{"formula": "Ta2Ru3Cd2", "sg": "I4/mmm", "xc": "r2SCAN meta-GGA", "volume [Å³/atom]": 16.8}
{"formula": "wurtzite GaAs", "sg": "No. 186", "xc": "r2SCAN meta-GGA", "density [g/cm³]": 5.27, "energy above competing phases [meV/atom]": 11, "cohesive energy [eV/atom]": 3.29, "experiment": "GaAs (F-43m): density 5.32 g/cm³ (semi-insulating), cohesive energy 3.34 eV per atom (with the zero-point energy taken out)"}
{"formula": "MgRhVO4", "sg": "Imma", "case": "(121) surface", "xc": "r2SCAN meta-GGA", "adsorption energy of whole CH4 in r2SCAN [eV]": -0.30}
{"formula": "Fe₅Al₂Ge", "sg": "No. 129", "case": "(114) slab", "xc": "r2SCAN meta-GGA", "surface energy [J/m2]": 1.65}
{"formula": "Ti₉Pt₇N₂", "sg": "No. 221", "xc": "DFT (PBEsol)", "bulk modulus [GPa]": 212}
{"formula": "Cs₅Ac₅Ta₆Nb₄O₃₅", "sg": "No. 75", "xc": "r2SCAN meta-GGA", "formation energy [eV/atom]": -3.19}
{"formula": "ScVO3", "sg": "R-3", "xc": "HSE06 hybrid DFT", "volume [Å³/atom]": 10.9}
{"formula": "alpha-ZnP₂O₆", "sg": "No. 15", "xc": "HSE06 hybrid DFT", "net magnetic moment [μB/atom]": 0.00}
{"formula": "Ni₂Pt₇", "sg": "No. 162", "xc": "r2SCAN meta-GGA", "density [g/cm³]": 18.79, "energy above competing phases [meV/atom]": -3, "cohesive energy [eV/atom]": 5.55, "states at Fermi level [per eV per atom]": 0.65}
{"formula": "Ti₃B₈O₆N₈", "sg": "No. 143", "xc": "r2SCAN meta-GGA", "formation energy [eV/atom]": -2.02}
{"formula": "NaSc₇Ta₄WC₉F₆", "sg": "No. 1", "xc": "r2SCAN meta-GGA", "bulk modulus [GPa]": 90}
{"formula": "cubic pyrochlore Sc₂Ge₂O₇", "xc": "r2SCAN meta-GGA", "electronic permittivity by r2SCAN": 4.40}
{"formula": "orthorhombic MnGeN₂", "xc": "HSE06 hybrid DFT", "calculated band gap [eV]": 2.81, "experiment": "band gap 2.5 eV (powder, diffuse reflectance)"}
{"formula": "tetragonal YOF", "case": "(101) slab", "xc": "r2SCAN meta-GGA", "surface energy [J/m2]": 0.82}
{"formula": "cubic MnTi₂O₄", "xc": "r2SCAN meta-GGA", "bulk modulus [GPa]": 176}
{"formula": "TiSnO₃", "sg": "No. 86", "xc": "r2SCAN+U", "formation energy [eV/atom]": -2.52}